DFT results

crystal & space group & system & theory & remark & result & experiment \\
\hline
Ga₂ZnS₄ & P4̄2m, #111 & arsenic dopant on a sulfur site (As_S), sublattice concentration 1/16 & SevenNet-l3i5+D3(BJ) (machine-learned potential) & - & substitution energy 1.68 eV & - \\
SnAlSc₆ & P4/mmm, #123 & neutral aluminum-on-tin antisite (Al_Sn), supercell size: 32 atoms & DFT (PBEsol) & - & density of states within about 0.4 eV of the Fermi energy 1.373 states/eV per atom & - \\
Nb2CP & P63/mmc & neutral P vacancy, 32-atom cell, from the pure elements & DFT (r2SCAN) & - & ΔEf 2.55 eV & - \\
Zr3Ag & Pm-3n & Cu substituting for Ag, 1 in 8 & DFT (r2SCAN) & - & a-axis length 5.534 Å; average distance from the dopant site to its 12 nearest neighbors 3.061 Å; relative change in mean atomic volume -0.730 % & - \\
Ga₂CuNi₃Zr₂ & P3m1, #156 & - & r²SCAN+rVV10 & - & density of states within about 0.2 eV of the Fermi energy 0.422 states/eV per atom & - \\
InLa₅Se₄ & I4/m, #87 & - & hybrid DFT (HSE06) & doubtful: it includes the strain energy of another functional's geometry & formation energy -1.87 eV atom⁻¹ & - \\
Zr₆C₅ & C2/m, #12 & - & hybrid DFT (HSE06) & - & density of states within about 0.4 eV of the Fermi energy 0.211 states/eV per atom & - \\
MoWSeTe₃ & Pmm2, #25 & bromine dopant on a tellurium site (Br_Te) (site 1 of 3), sublattice concentration 1/12 & DFT-LDA & doubtful: it includes the strain energy of another functional's geometry & substitution energy 0.19 eV & - \\
GaInS₃ & P6₁, #169 & neutral sulfur vacancy (V_S) (site 1 of 3), supercell size: 30 atoms & hybrid DFT (HSE06) & - & calculated widest gap in the density of states around EF 2.729 eV; calculated highest occupied to lowest unoccupied eigenvalue gap 2.729 eV & undoped GaInS3 (P61): band gap = 2.73 eV (imaging spectroscopic ellipsometry) \\
Ge₂STe & Pmc2₁, #26 & aluminum dopant on a germanium site (Al_Ge) (next to 1 S), sublattice concentration 1/16 & hybrid DFT (HSE06) & - & calculated highest occupied to lowest unoccupied eigenvalue gap 0.000 eV & - \\
Pt₄Mg₈YCaSr₂ & Cm, #8 & - & DFT (PBEsol) & - & density of states within about 0.4 eV of the Fermi energy 0.537 states/eV per atom; enthalpy of mixing ΔH_mix from the Amm2 end members SrCaMg₄Pt₂ and SrYMg₄Pt₂ 0.289 meV atom⁻¹ & - \\
TiSrO₃ & R3m, #160 & - & hybrid DFT (HSE06) & - & a-axis length 5.512 Å; c-axis lattice parameter 6.764 Å; theoretical density 5.136 g/cc; mean NN distance 2.051 Å; Sr–neighbour distance averaged over the 12 closest atoms 2.759 Å & TiSrO3 (tausonite, cubic perovskite, Pm-3m): density = 5.12 g/cm³ \\